Computed values

GdRh2Si2 (space group I4/mmm) by r²SCAN -> P-wave velocity 5.90 km s⁻¹, transverse sound speed cT 3.43 km s⁻¹, Debye characteristic temperature 444 K
fluorite-type lutetium dihydride by AM05 -> P-wave velocity 4.29 km s⁻¹, transverse sound speed cT 2.51 km s⁻¹, Debye characteristic temperature 378 K [expt.: Debye temperature = 361 K]
NdAlGe (space group #109) by r2SCAN+D4 -> P-wave velocity 5.19 km s⁻¹, transverse sound speed cT 3.13 km s⁻¹, Debye characteristic temperature 366 K
La2O2(SO4) (lanthanum oxysulfate) (space group #15) by r2SCAN+D3 -> P-wave velocity 5.60 km s⁻¹, transverse sound speed cT 2.80 km s⁻¹, Debye characteristic temperature 390 K [expt.: Debye temperature = 360 K (powder, calorimetric, common value for Y, La and Eu compounds, +/-50 K, heat-pulse calorimetry)]
face-centered cubic rhodium by revPBE -> P-wave velocity 6.05 km s⁻¹, transverse sound speed cT 3.49 km s⁻¹, Debye characteristic temperature 474 K [expt.: longitudinal speed of sound = 6190 m/s, or 6.19 km/s, transverse speed of sound = 3470 m/s, or 3.47 km/s, Debye temperature = 528.6 K (polycrystal, calorimetric, adiabatic calorimetry at 1.4-4.2 K)]
stibnite antimony trisulfide (space group #62) by BEEF-vdW -> P-wave velocity 2.70 km s⁻¹, transverse sound speed cT 1.54 km s⁻¹, Debye characteristic temperature 154 K [expt.: Debye temperature = 310 K (orthorhombic)]
FeSi2 (iron disilicide) (space group #64) by LAK -> P-wave velocity 8.78 km s⁻¹, transverse sound speed cT 5.42 km s⁻¹, Debye characteristic temperature 770 K [expt.: Debye temperature = 630 K (0 K, calorimetric, heat capacity)]
Ti2CS MAX phase by RPBE -> P-wave velocity 8.61 km s⁻¹, transverse sound speed cT 5.27 km s⁻¹, Debye characteristic temperature 740 K [expt.: longitudinal speed of sound = 8.18 km/s (polycrystal), transverse speed of sound = 5200 m/s (polycrystal), Debye temperature = 765 K (hexagonal 211 MAX phase, ceramic, calorimetric, specific heat)]
hexagonal close-packed zirconium by revPBE -> P-wave velocity 4.66 km s⁻¹, transverse sound speed cT 2.38 km s⁻¹, Debye characteristic temperature 275 K [expt.: longitudinal speed of sound = 4.77 km/s (ultrasonic), transverse speed of sound = 2.25 km/s (hexagonal, 298 K), Debye temperature = 291 K (low-temperature value)]
tetragonal thallium monoselenide (space group #140) by LDA -> P-wave velocity 2.47 km s⁻¹, transverse sound speed cT 1.32 km s⁻¹, Debye characteristic temperature 147 K [expt.: Debye temperature = 180 K (tetragonal)]
EuRu4Sb12 (space group Im-3) by r²SCAN -> P-wave velocity 4.54 km s⁻¹, transverse sound speed cT 2.50 km s⁻¹, Debye characteristic temperature 286 K [expt.: Debye temperature = 262 K (filled skutterudite, single crystal, calorimetric, with separate Einstein mode)]
cubic barium stannate by LDA -> P-wave velocity 6.40 km s⁻¹, transverse sound speed cT 3.74 km s⁻¹, Debye characteristic temperature 517 K [expt.: longitudinal speed of sound = 6150 m/s (cubic, single crystal, 298 K, flux-grown), transverse speed of sound = 3333 m/s (cubic, single crystal, 298 K), Debye temperature = 497 K (cubic, single crystal, calorimetric, undoped, flux-grown, specific heat)]
Ba2NiWO6 (barium nickel tungstate) (space group #225) by MS2 -> P-wave velocity 5.60 km s⁻¹, transverse sound speed cT 3.11 km s⁻¹, Debye characteristic temperature 436 K
α-hafnium by r2SCAN+rVV10 -> P-wave velocity 3.83 km s⁻¹, transverse sound speed cT 2.16 km s⁻¹, Debye characteristic temperature 255 K [expt.: longitudinal speed of sound = 3840 m/s (polycrystal), transverse speed of sound = 2000 m/s (hcp), Debye temperature = 252 K (compiled low-temperature limit)]
TmNi2B2C (thulium nickel borocarbide) (space group #139) by vdW-DF2 -> P-wave velocity 5.63 km s⁻¹, transverse sound speed cT 2.87 km s⁻¹, Debye characteristic temperature 423 K [expt.: TmNi2B2C (phase not stated): Debye temperature = 320 K (1.5 to 400 K, calorimetric, specific heat)]
RuIn3 (space group #136) by MS2 -> P-wave velocity 4.52 km s⁻¹, transverse sound speed cT 2.57 km s⁻¹, Debye characteristic temperature 301 K [expt.: Debye temperature = 258 K (single crystal, calorimetric, specific heat)]
rock-salt AgCl (space group Fm-3m) by vdW-DF2 -> P-wave velocity 3.14 km s⁻¹, transverse sound speed cT 1.27 km s⁻¹, Debye characteristic temperature 148 K [expt.: longitudinal speed of sound = 3.114 km/s (rock salt, 295 K, Hill average of single-crystal elastic constants, ultrasonic pulse), transverse speed of sound = 1.194 km/s (rock salt, 293 K, Hill average of single-crystal constants, ultrasonic pulse), Debye temperature = 183 K (298 K, calorimetric, room temperature fit)]
TlGaTe2 (thallium gallium telluride) (space group #140) by vdW-DF-cx -> P-wave velocity 2.67 km s⁻¹, transverse sound speed cT 1.54 km s⁻¹, Debye characteristic temperature 163 K [expt.: Debye temperature = 155 K (TlSe type)]
full-Heusler Ni2ZrSn by optB86b-vdW -> P-wave velocity 5.03 km s⁻¹, transverse sound speed cT 2.36 km s⁻¹, Debye characteristic temperature 314 K [expt.: Debye temperature = 318 K (Heusler)]
rock-salt sodium bromide (space group #225) by PBE+D3 -> P-wave velocity 3.53 km s⁻¹, transverse sound speed cT 2.02 km s⁻¹, Debye characteristic temperature 223 K [expt.: longitudinal speed of sound = 3.28 km/s (at 298 K), transverse speed of sound = 1.885 km/s (298 K), Debye temperature = 225 K (from elastic constants at 4.2 K)]
zinc-blende gallium antimonide (space group #216) by revPBE+D3 -> P-wave velocity 4.11 km s⁻¹, transverse sound speed cT 2.36 km s⁻¹, Debye characteristic temperature 254 K [expt.: longitudinal speed of sound = 4.26 km/s (298 K), transverse speed of sound = 2.52 km/s, Debye temperature = 270 K (sphalerite, at 80 K)]
Ni3TeO6 (nickel orthotellurate) (space group #146) by PBE+D3 (remark: D3 may have made this false) -> P-wave velocity 6.58 km s⁻¹, transverse sound speed cT 3.39 km s⁻¹, Debye characteristic temperature 517 K
orthorhombic zinc monoantimonide by r2SCAN+rVV10 -> P-wave velocity 4.06 km s⁻¹, transverse sound speed cT 2.36 km s⁻¹, Debye characteristic temperature 269 K [expt.: longitudinal speed of sound = 3.91 km/s (at room temperature, from ultrasonic elastic constants), transverse speed of sound = 2.25 km/s (at room temperature, from ultrasonic elastic constants), Debye temperature = 248 K (orthorhombic ZnSb, single crystal, calorimetric, heat capacity)]
NiTa2O6 (nickel tantalate) (space group #136) by AM05 -> P-wave velocity 6.07 km s⁻¹, transverse sound speed cT 3.22 km s⁻¹, Debye characteristic temperature 468 K